Computed values

Q: What does PET-OMAD-S (machine-learned potential) give for tetragonal CaHMgSb (#129)?
A: The atomic volume is 20.3 A^3/atom.

Task: estimate the r2SCAN result for orthorhombic Al2GeRb2Si (#38) (remark: doubtful: two programs disagree under PBEsol).
Answer: atomic volume 30.7 A^3/atom

Task: estimate the PBEsol result for monoclinic Ca4Se5Sn2Te (#12).
Answer: atomic volume 26.9 A^3/atom

Q: What does r2SCAN give for orthorhombic OPd2S (#69)?
A: The atomic volume is 15.5 A^3/atom.

Q: What does PET-OMat-S (machine-learned potential) give for CSZr2 MAX phase (+1.5% biaxial strain in the (10-10) plane)?
A: The atomic volume is 15.8 A^3/atom.
When unstrained CSZr2 (P63/mmc) is measured, the volume is 15.12 Å³/atom (diffraction).

Q: What does PET-OMat-S (machine-learned potential) give for hexagonal CaNi2Si (#194)?
A: The atomic volume is 16.8 A^3/atom.
Experiment gives it a volume of 17.16 Å³/atom (diffraction).

Task: estimate the r2SCAN result for 4H-SZn (+1% uniaxial strain along [11-20]).
Answer: atomic volume 19.7 A^3/atom
Experiment gives unstrained SZn (4-layer polytype, P63mc) a volume of 19.81 Å³/atom (diffraction).

Q: What does r2SCAN+SOC give for PtAu5 (Cmmm)?
A: The atomic volume is 17.0 A^3/atom.

Task: estimate the PBEsol result for tetragonal BeGe2Sb4Zn (#82).
Answer: atomic volume 26.5 A^3/atom

Task: estimate the PBEsol result for ZrMo2O8 (C2/c).
Answer: atomic volume 12.9 A^3/atom
Experimentally, it has a volume of 13.00 Å³/atom (diffraction).

Task: estimate the MS1 result for NaBe4P3 (R-3m).
Answer: atomic volume 14.4 A^3/atom

Task: estimate the r2SCAN result for CuCNS (P63mc).
Answer: atomic volume 16.9 A^3/atom
Experiment gives CuCNS (Pbca) a volume of 16.53 Å³/atom (diffraction).

Task: estimate the PBEsol result for Mg2CdZnTe4 (I-42m).
Answer: atomic volume 32.1 A^3/atom

Task: estimate the BEEF-vdW result for tetragonal GeIn3 (#139).
Answer: atomic volume 26.2 A^3/atom

Q: What does PBEsol give for trigonal ordered In0.5Ga0.5N (#156) (-3% uniaxial strain along [0001])?
A: The atomic volume is 13.2 A^3/atom.

Q: What does r2SCAN give for trigonal Ag2Cu3Ni (#164)?
A: The atomic volume is 13.4 A^3/atom.

Task: estimate the LDA result for tetragonal CaNiSi (#129).
Answer: atomic volume 17.4 A^3/atom

Task: estimate the LDA result for orthorhombic Mg5S3SeTe (#44).
Answer: atomic volume 24.9 A^3/atom

Task: estimate the r2SCAN+D3(BJ) result for monoclinic Al2BrClS2 (#8).
Answer: atomic volume 25.0 A^3/atom

Q: What does PET-MAD-S 1.6 (machine-learned potential) give for In2GaAl3Sb6 (C222)?
A: The atomic volume is 31.1 A^3/atom.

Task: estimate the r2SCAN result for tetragonal Au3Hf2Mg (#123).
Answer: atomic volume 18.7 A^3/atom

Q: What does rMS-RPBEl give for Heusler Co2FeSn (Fm-3m)?
A: The atomic volume is 13.3 A^3/atom.

Task: estimate the r2SCAN result for MnTa2O6 (C2/m).
Answer: atomic volume 12.7 A^3/atom
Measurements on MnTa2O6 (Pbcn) find a volume of 11.71 Å³/atom (diffraction).

Q: What does LDA give for tetragonal HfNiSi2 (#129)?
A: The atomic volume is 14.2 A^3/atom.

Task: estimate the PBEsol result for cubic AlRu4Ta (#216).
Answer: atomic volume 14.9 A^3/atom

Task: estimate the LDA result for trigonal C2GePb2Sn (#156).
Answer: atomic volume 20.2 A^3/atom

Q: What does SevenNet-l3i5 (machine-learned potential) give for tetragonal Ga2SeSi (#122) (-0.5% biaxial strain in the (100) plane)?
A: The atomic volume is 24.6 A^3/atom.

Q: What does r2SCAN-L give for orthorhombic CdLaSi (#63)?
A: The atomic volume is 25.0 A^3/atom.

Q: What does GAM give for Ba4SbP (P4/mmm)?
A: The atomic volume is 44.1 A^3/atom.

Task: estimate the rVV10 result for tetragonal F4Ta (#139) (-3% biaxial strain in the (001) plane).
Answer: atomic volume 12.4 A^3/atom

Task: estimate the r2SCAN result for trigonal Co5Pd (#164) (at 5 GPa).
Answer: atomic volume 11.4 A^3/atom

Q: What does revTPSS give for NbIrZn (P-6m2)?
A: The atomic volume is 15.0 A^3/atom.